Calculated properties

Task: estimate the PET-OMat-S+D3(BJ) (machine-learned potential) result for ordered HgTeSe1.5S0.5 in Cm (under biaxial strain of +1.5% in the (001) plane) (remark: without LO-TO splitting).
Answer: highest zone-center phonon 281 cm⁻¹

Q: What does r²SCAN+D3(BJ) give for BiSbAs2 in R3m?
A: The lattice constant a is 4.014 Å, the lattice constant c is 24.10 Å, the density is 7.117 g/cm³, the mean distance to the nearest neighbour is 2.743 Å, the shortest distance from As to its first shell of neighbours is 2.712 Å and the longest distance from As to its first shell of neighbours is 2.773 Å.

Q: What does PBE0 give for ThCs2Br5I in I4mm (+1.6% uniaxial deformation along [100], cell otherwise fixed)?
A: The calculated band gap is 5.60 eV.

Q: What does HSE06 hybrid DFT give for Mo4ZnGaC2 in P-6m2?
A: The density of states within about 0.2 eV of the Fermi level is 0.348 states/eV per atom.

Task: estimate the r2SCAN meta-GGA result for Cd4Li5 in P-3m1 (in the unit cell of Li5In4).
Answer: phonon-limited resistivity at 300 K 13.9 μΩ cm

Task: estimate the GGA-PBEsol result for Cu2GeS3 in Imm2 ([001] axis strained uniaxially by -1.2%) (remark: without LO-TO splitting).
Answer: highest zone-center phonon 386 cm⁻¹

Q: What does DFT-LDA give for AgNiCu2 in Pmm2?
A: The formation energy is 0.11 eV per atom.

Q: What does r2SCAN meta-GGA give for Sn4SiGe5 in Imm2 (-1% biaxial strain in the (010) plane) (remark: without LO-TO splitting)?
A: The highest zone-center phonon is 358 cm⁻¹.

Q: What does r²SCAN+rVV10 give for Ni5Al3 in Cmmm (+2% biaxial strain in the (010) plane)?
A: The volume is 11.5 Å³ per atom.

Q: What does r²SCAN+SOC give for LaCuMg in P-62m?
A: The formation energy is 0.06 eV per atom.

Task: estimate the r²SCAN+D3(BJ) result for TaGaSrO5 in C2/c.
Answer: formation energy -2.97 eV per atom

Task: estimate the GGA-PBEsol result for ordered In0.25Ga0.75P0.75Sb0.25 in P3m1 (in the unit cell of InGa3As3Sb).
Answer: lowest optical phonon at the zone centre (negative if imaginary) 45.17 cm⁻¹

Q: What does r²SCAN+rVV10 give for NbTi2Ru in P4/mmm?
A: The formation energy is -0.40 eV per atom.

Q: What does rVV10 give for ordered TaSnS3.5Se0.5 in P3m1 ([11-20] axis strained uniaxially by +0.75%) (remark: without LO-TO splitting)?
A: The highest zone-center phonon is 353 cm⁻¹.

Task: estimate the PET-MAD-S 1.6 (machine-learned potential) result for AlBAs2 in P-4m2 (under biaxial strain of -1.5% in the (001) plane).
Answer: lowest optical phonon at the zone centre (negative if imaginary) 88.99 cm⁻¹

Task: estimate the HSE06 hybrid DFT result for PbSrLi2As2 in P-3m1.
Answer: onset of strong absorption (10 per μm) 1.701 eV, reflectance at 589 nm 51.27 %, refractive index at 589 nm 5.287, extinction coefficient at 589 nm 1.968, refractive index at 193 nm 1.328 and extinction coefficient at 193 nm 1.718

Q: What does GGA-PBEsol give for LuZrTi2P2 in I4mm (-1.5% biaxial strain in the (001) plane)?
A: The volume is 16.2 Å³ per atom.

Task: estimate the r2SCAN meta-GGA result for ordered Mg0.25Zn0.75O in R-3m (pressure: 4 GPa).
Answer: mean lattice thermal conductivity at 300 K 8.555 W/(m K), lattice thermal conductivity across the c axis at 300 K 9.355 W/(m K), lattice thermal conductivity along the c axis at 300 K 6.955 W/(m K) and mean lattice thermal conductivity at 300 K with a single isotope of each element 8.719 W/(m K)

Task: estimate the BEEF-vdW result for Rh2MnTa in P4/mmm.
Answer: density of states within about 0.2 eV of the Fermi level 0.831 states/eV per atom, mean Fermi velocity 3.440 10⁵ m/s, spin polarisation near the Fermi level -32.12 % and largest spin moment on one atom 3.337 μB

Task: estimate the SOGGA11 result for AlScCs2Te4 in C2 (under biaxial strain of +3% in the (001) plane) (remark: doubtful: it relaxed to a cell whose proportions differ from the given one's by over 8%; without LO-TO splitting).
Answer: highest zone-center phonon 325 cm⁻¹

Q: What does LAK give for LaCd4Ba in F-43m?
A: The density of states within about 0.2 eV of the Fermi level is 0.697 states/eV per atom.

Task: estimate the GGA-PBEsol result for MgBeSe2 in Cm (remark: doubtful).
Answer: hole mass (harmonic mean over directions) 0.465 m_e

Task: estimate the r²SCAN+SOC result for InAg2Ca in Fm-3m (remark: doubtful).
Answer: mean Fermi velocity 8.181 10⁵ m/s

Q: What does r2SCAN meta-GGA give for Cu2As in Fm-3m?
A: The volume is 15.1 Å³ per atom.
Experiment gives Cu2As (P4/nmm) a volume of 14.21 Å³/atom (diffraction).